Q: What does DFT (LDA) give for Zn4Ta2O9 (P-3c1, #165)?
A: The cell volume per atom is 10.6 Å3/atom.

Q: What does MACE-MPA-0 (machine-learned potential) give for SrCuOSe (Cmcm, #63)?
A: The cell volume per atom is 20.6 Å3/atom.

Q: What does MACE-MPA-0 (machine-learned potential) give for MgIn2GeO6 (P-6m2, #187)?
A: The cell volume per atom is 12.3 Å3/atom.

Task: estimate the DFT-PBE result for GaAl2P3 (Cmc21, #36) (ordering with Cmc21 symmetry, 44% of pairs unlike).
Answer: cell volume per atom 20.9 Å3/atom

Q: What does DFT-PBEsol give for ThVB4 (Cmmm)?
A: The cell volume per atom is 10.7 Å3/atom.

Task: estimate the DFT-PBE result for LaPt5 (P6/mmm, #191) (ε_biax = +1.5% in the (0001) plane).
Answer: cell volume per atom 19.5 Å3/atom
Measurements on unstrained LaPt5 (P6/mmm) find a volume of 18.42 Å³/atom (diffraction).

Q: What does DFT-PBEsol give for Cd2SeTe (Cm, #8) (ε_biax = -2% in the (001) plane)?
A: The cell volume per atom is 30.4 Å3/atom.

Q: What does rev-vdW-DF2 give for Z-phase NbCrN (ε_biax = -1% in the (001) plane)?
A: The cell volume per atom is 11.1 Å3/atom.
Measurements on unstrained NbCrN (P4/nmm) find a volume of 11.36 Å³/atom (diffraction).

Q: What does PET-MAD-S 1.6 (machine-learned potential) give for Ag3Cu3Sn2 (Pm) (+0.8% biaxial strain in the (001) plane)?
A: The cell volume per atom is 16.6 Å3/atom.

Task: estimate the WC result for marcasite-type FeSe2 (Pnnm, #58) (ε_biax = +1% in the (010) plane).
Answer: cell volume per atom 16.6 Å3/atom
As measured, unstrained FeSe2 (Pnnm) has a volume of 16.61 Å³/atom (diffraction).

Q: What does DFT-PBEsol give for Sc2Ga2AlN5 (R-3m)?
A: The cell volume per atom is 9.9 Å3/atom.

Task: estimate the DFT-PBEsol result for LiPtInGa (F-43m, #216).
Answer: cell volume per atom 15.8 Å3/atom

Q: What does DFT (LDA) give for Ta3Mo3Co7 (R3m, #160)?
A: The cell volume per atom is 12.4 Å3/atom.

Q: What does DFT (r2SCAN) give for Ti2Nb4C3 (P-3m1, #164)?
A: The cell volume per atom is 14.0 Å3/atom.

Q: What does EAM (force field) give for CoAl (P213) (+1% uniaxial strain along [001])?
A: The cell volume per atom is 13.9 Å3/atom.

Task: estimate the MACE-MPA-0 (machine-learned potential) result for elpasolite Cs2LiYCl6.
Answer: cell volume per atom 30.2 Å3/atom
As measured, Cs2LiYCl6 (Fm-3m) has a volume of 28.82 Å³/atom (diffraction).

Task: estimate the DFT-PBEsol result for TiTaCr2C2 (P4mm, #99).
Answer: cell volume per atom 11.0 Å3/atom

Task: estimate the Stillinger-Weber (force field) result for Hg2Zn5S6Se (R3m, #160).
Answer: cell volume per atom 21.6 Å3/atom

Q: What does CHGNet 0.3.0 (machine-learned potential) give for NaLiNb2O6 (R3, #146) (ε_biax = +2% in the (0001) plane)?
A: The cell volume per atom is 12.4 Å3/atom.

Task: estimate the PET-OMAD-S+D3(BJ) (machine-learned potential) result for AlN (F-43m, #216) (ε_biax = +0.8% in the (001) plane).
Answer: cell volume per atom 10.4 Å3/atom
As measured, unstrained AlN (P63mc) has a volume of 10.43 Å³/atom (diffraction).

Task: estimate the DFT-PBEsol result for TiTa2NbO8 (Immm) (at 2 GPa).
Answer: cell volume per atom 11.3 Å3/atom

Task: estimate the Stillinger-Weber (force field) result for 10H-ZnS (input structure: variant 1 in space group P63mc).
Answer: cell volume per atom 19.7 Å3/atom
In experiments on ZnS (P63mc), the volume is 19.76 Å³/atom (10-layer polytype, diffraction).

Task: estimate the PET-OMAD-S (machine-learned potential) result for NaLiCu2Te2 (P-3m1, #164).
Answer: cell volume per atom 20.5 Å3/atom

Task: estimate the SCAN result for HgSb3 (Pm-3m, #221).
Answer: cell volume per atom 26.5 Å3/atom

Q: What does optB88-vdW give for Cs3Cl2Br (P-3m1)?
A: The cell volume per atom is 37.2 Å3/atom.

Q: What does GFN1-xTB (tight binding) give for CoNiSi4 (P4/mmm, #123) (ε_biax = +1% in the (001) plane)?
A: The cell volume per atom is 14.2 Å3/atom.

Task: estimate the DFT-PBE result for alpha-Cr.
Answer: cell volume per atom 11.6 Å3/atom
In experiments on it, the volume is 11.99 Å³/atom (diffraction).

Task: estimate the DFT-PBEsol result for NaH (Fm-3m, #225).
Answer: cell volume per atom 13.7 Å3/atom
Measurements on it find a volume of 14.53 Å³/atom (diffraction).

Task: estimate the EAM (force field) result for Ni3Al4 (C2/m) (-2.4% biaxial strain in the (100) plane).
Answer: cell volume per atom 13.6 Å3/atom

Task: estimate the DFT-PBE result for cubic Fe3O4 (remark: not the ground state).
Answer: cell volume per atom 11.0 Å3/atom
When it is measured, the volume is 10.57 Å³/atom (diffraction).

Q: What does DFT-PBE give for Cu2SSe (P3m1, #156) (at p = 5 GPa)?
A: The cell volume per atom is 17.6 Å3/atom.

Task: estimate the PET-OMat-S (machine-learned potential) result for AgCu2Sn (Pmm2, #25) ([001] axis strained uniaxially by -2.25%).
Answer: cell volume per atom 16.2 Å3/atom